First-principles data

SnCdO₂ (space group P4mm) by HSE06 => computed Eg 1.16 eV
RhAl₃ (space group P4/mmm) by PW91 (remark: doubtful) => average electron speed at the Fermi level 7.233 10⁵ m/s
In₂AlP₂Sb (space group Imm2), biaxially strained by +0.75% in the (100) plane by PBEsol => lattice parameter a 4.170 Å, b 4.265 Å, unit-cell parameter c 18.00 Å, theoretical density 4.567 g/cc, average nearest-neighbor distance ⟨dNN⟩ 2.533 Å, shortest In–neighbor distance in the first coordination shell 2.558 Å
zinc-blende Si₀.₅Ge₀.₅ by revPBE => V/N 22.2 Å3/atom
Na6AsPO8 (space group P23), at 5 GPa by PBE (remark: doubtful: the cell isn't fully relaxed) => computed Eg^dir 3.521 eV
RuCo₃Si₈ (space group Cmmm) by PBEsol => lowest zone-center optical phonon frequency (negative if imaginary) -74.07 cm-1
BiTe (space group F-43m) by PBE+D3 => V/N 46.4 Å3/atom [experiment: BiTe (P-3m1): volume = 33.89 Å³/atom (diffraction)]
Ge₃N₄ (germanium(IV) nitride) (space group I4̄3d) by PBE+D3 (remark: doubtful: it includes the strain energy of another functional's geometry) => ΔE relative to P31c 39.27 meV per atom